DFT results

| crystal | symmetry | system | theory | remark | result | experimental value |
|---|---|---|---|---|---|---|
| zinc-blende GaP | F-43m | (110) surface, 11.6 Å film | PBEsol | - | IP 5.3 eV | ionisation energy 5.95 eV ((110) face) |
| gamma-GaSe | R3m | sheet, 3 layers | HSE06@PBE | - | calculated band gap 2.1 eV | GaSe (R3m): band gap 3.5 eV (film, doped, 1 layer, 77 K, Scanning tunnelling spectroscopy) |
| rock-salt ScN | Fm3̄m | (001)-oriented surface, 15.8 Å thick layer | r²SCAN | - | surface energy per unit area 1.4 J m-2 | - |
| trigonal In₃PAsSb | P3m1 | (112̄0)-oriented surface, 8.7 Å thick layer | PBE+D3(BJ) | doubtful: it includes the strain energy of another functional's geometry | surface energy per unit area 0.6 J m-2 | - |
| beta-Ga2O3 | C2/m | (100) surface, 6.0 Å film | r²SCAN | - | IP 7.4 eV | - |
| tetragonal Pb₂Pd | I4/mcm | point defect Sn_{Pb}, site fraction 1/16 | PBE | - | a 6.999 Å; cell length c 5.936 Å; mean dopant–neighbour distance over the 15 closest atoms 3.436 Å; volumetric strain based on volume per atom -0.614 % | - |
| orthorhombic CdBeO₂ | Pmn2₁ | - | PBEsol | - | mean atomic volume 10 Å3/atom | - |
| NiSi | - | thin (001)-oriented layer, thickness ≈ 11 Å, Co substituted for the outermost Ni | PBEsol | - | work function Φ 4.6 eV | - |
| monoclinic ordered Sn₀.₅Ge₀.₅Bi₂Se₄ | Cm | free-standing 2D crystal, 2 layers thick | r²SCAN+D3(BJ) | doubtful | work function Φ 5.7 eV | - |
| tetragonal ordered Al₀.₅In₀.₅N | P4/mmm | - | PW91 | - | mean atomic volume 11 Å3/atom | - |
| tetragonal ordered InP₀.₇₅Sb₀.₂₅ | I4̄2m | - | PBEsol | - | G_Hill 28.59 GPa; Hill Young's modulus EH 73.87 GPa; C11 84.50 GPa; C12 46.50 GPa; C13 46.68 GPa; C33 83.88 GPa | - |
| cubic ZrCs₂I₆ | Fm3̄m | (111)-oriented surface, 13.3 Å thick layer | SCAN | - | calculated smallest direct gap 2.211 eV | - |
| galena (PbS) | Fm3̄m | - | r²SCAN | - | mean atomic volume 26 Å3/atom | volume 25.91 Å³/atom (150 K, diffraction) |
| Al3B3N3SbP2 | P-62m | - | r²SCAN | doubtful | density of electronic states g(E) within roughly 0.4 eV on either side of the Fermi level 0.043 states/eV per atom | - |
| WMoS2Se2 | Pm | - | HSE06@PBE | - | calculated smallest direct gap 1.916 eV | WMoS2Se2 (alloy, P63/mmc): optical gap 1.74 eV (nanostructure, UV-Vis absorbance) |
| Na3LiH4 | Pm-3m | - | GW (G0W0 from PBE) | - | calculated band gap 5.6 eV | - |
| rhombohedral ordered Mg₀.₅Zn₀.₅GeO₃ | R3 | point defect V_{Ge}× (site 1 of 2), supercell of 40 atoms | PBE | - | calculated maximum gap around the Fermi energy 2.305 eV; calculated electronic gap between occupied and empty levels 0.000 eV | - |
| rhombohedral ordered Zr₀.₅Ti₀.₅C | R3̄m | (112̄0)-oriented surface, 4.8 Å thick layer | r²SCAN | - | work function Φ 3.7 eV | - |
| monoclinic TaTiGeSi₃ | C2 | (100)-oriented surface, 8.4 Å thick layer | MACE-MPA-0 (machine-learned potential) | - | surface energy per unit area 1.8 J m-2 | - |
| monoclinic ordered NaMgSb₀.₇₅P₀.₂₅ | Cm | - | HSE03 | doubtful: it includes the strain energy of another functional's geometry | alloy formation enthalpy from the P63mc parent compounds NaMgP and NaMgSb 21.45 meV atom⁻¹ | - |
| tetragonal ordered HgSe₀.₅S₀.₅ | P4̄m2 | point defect Hg_{Se}×, 32-atom supercell, elemental reference states | LAK | doubtful: it includes the strain energy of another functional's geometry | defect formation energy 1.6 eV | - |
| orthorhombic MgLi₂ | Cmcm | (100)-oriented surface, 9.8 Å thick layer | PBE | - | surface energy per unit area 0.6 J m-2 | - |
| tetragonal ordered Hf₂.₅Zr₀.₅N₄ | I4̄ | - | PBEsol | doubtful | hole eff. mass (directional harmonic avg.) 1.259 m_0 | - |
| orthorhombic AgCsCl₂ | Cmcm | - | PET-OMat-S (machine-learned potential) | - | formation energy -1.4 eV/atom | - |
| rhombohedral Sb | R-3m | Ga substituting for Sb, 1 in 32 | PET-OMAD-S (machine-learned potential) | - | substitution energy 0.2 eV | - |
| hexagonal Cu₂AgCo | P6̄m2 | - | EAM (force field) | - | G_Hill 30.90 GPa; Hill Young's modulus EH 85.43 GPa; C11 165.7 GPa; C12 112.1 GPa; C13 84.84 GPa; C33 194.6 GPa | - |
| rhombohedral ordered CdS₀.₆Se₀.₄ | R3̄m | (112̄0)-oriented surface, 5.9 Å thick layer | PBE | - | average distance from each atom to its closest neighbor 2.724 Å; extent of the slab's atomic coordinates along the surface normal 4.059 Å; shortest interatomic contact 2.675 Å | - |
| hexagonal PbTaSe₂ | P6̄m2 | (112̄0)-oriented surface, 3.4 Å thick layer | r²SCAN+rVV10 | doubtful | density of electronic states g(E) within roughly 0.2 eV on either side of the Fermi level 0.529 states/eV per atom | - |
| InAlPBi | R3m | (11-20) surface, 4.3 Å film | PBEsol | - | IP 5.0 eV | - |
| Pt3Hg | Pm-3m | (111) surface, 6.9 Å film | PET-OMAD-S (machine-learned potential) | - | surface energy per unit area 1.2 J m-2 | - |
| α-quartz GeO2 | P3221 | (0001) surface, 9.6 Å film | PBEsol | - | electron affinity (EA) 5.1 eV | - |
| orthorhombic Ga₂InP₂As | Imm2 | - | PBE | - | longitudinal sound velocity vl (polycrystalline) 5.059 km s⁻¹; transverse sound velocity vt of the polycrystalline aggregate 2.939 km s⁻¹; elastic Debye temperature θD 339.0 K | - |